Computed values

Na6AsPS8 [Pm, #6] by r2SCAN => volume 26.4 Å³/atom
InGa2AlAs4 [P-42m] by HSE06 => volume 24.2 Å³/atom
Sr2BN2Br [R-3m, #166] by BEEF-vdW => volume 22.6 Å³/atom
ordered InAs0.25P0.75 [Pm-3m, #221], uniaxial strain ∥ [110]: +2% by PBEsol => volume 21.0 Å³/atom
Ni4Se3O [I-42m, #121] by r2SCAN+rVV10 => volume 15.5 Å³/atom
chalcopyrite CdSiAs2 [I-42d], -1% biaxial strain in the (100) plane by mBEEF => volume 23.7 Å³/atom
FeB-type TiSi [Pnma, #62] by SevenNet-l3i5 (machine-learned potential) => volume 14.9 Å³/atom
W3V [Fm-3m, #225] by r2SCAN+SOC => volume 15.2 Å³/atom
VNb2Pt [P42/mmc, #131] by r2SCAN => volume 16.3 Å³/atom
Zn2AlBiO6 [R3], -1% biaxial strain in the (11-20) plane by PET-OMat-S (machine-learned potential) => volume 11.2 Å³/atom
F [P63/m, #176] by r2SCAN+D3(BJ) (remark: doubtful: two programs disagree under rVV10) => volume 16.2 Å³/atom
CaLaIn4 [Imm2], -3% uniaxial strain along [100] by r2SCAN => volume 27.7 Å³/atom
TaIrSi [F-43m, #216], uniaxial strain ∥ [111]: -4.5% by PET-MAD-S 1.6 (machine-learned potential) => volume 17.0 Å³/atom; vs experimental value: unstrained TaIrSi (Pnma): volume = 14.64 Å³/atom (diffraction)
HfFe4Au [F-43m, #216] by HISS => volume 14.8 Å³/atom
CsCl-type CoGa, +2% biaxial strain parallel to (111) by N12-SX => volume 11.8 Å³/atom; vs experimental value: unstrained CoGa (Pm-3m): volume = 11.98 Å³/atom (diffraction)
1T-TiS2 [P-3m1], -2% uniaxial strain along [11-20] by HSE06+D3(BJ) => volume 17.6 Å³/atom; vs experimental value: unstrained TiS2 (P-3m1): volume = 19.14 Å³/atom (diffraction)
PdCu2Al3 [P4/mmm, #123] by OFR2 => volume 13.2 Å³/atom
Cu3AsS4 [P-43m, #215] by r2SCAN => volume 18.2 Å³/atom; vs experimental value: Cu3AsS4 (Pmn21): volume = 18.37 Å³/atom (diffraction)
ZrVSn [P4/nmm] by HSE06 => volume 19.3 Å³/atom
NbPt [P4/mmm, #123] by r2SCAN => volume 16.1 Å³/atom
ordered Mg0.5Hg0.5S [R3m, #160], at a pressure of 4 GPa by PBEsol => volume 22.6 Å³/atom
TaPd2 [Immm, #71], uniaxial strain ∥ [001]: -0.75% by r2SCAN => volume 15.5 Å³/atom; vs experimental value: unstrained TaPd2 (Immm): volume = 15.36 Å³/atom (diffraction)
CuAu-I ordered In0.5Ga0.5As, uniaxial strain ∥ [001]: +2% by HSE06 => volume 25.7 Å³/atom
cubic Sr2Si [Fm-3m, #225], +0.8% biaxial strain parallel to (001) by r2SCAN => volume 37.5 Å³/atom; vs experimental value: unstrained Sr2Si (Pnma): volume = 33.35 Å³/atom (diffraction)